DFT results

At the r²SCAN level, tetragonal ClLaO shows a cell volume per atom of 20 A^3/atom. As measured, it has a volume of 19.47 Å³/atom (293 K, diffraction).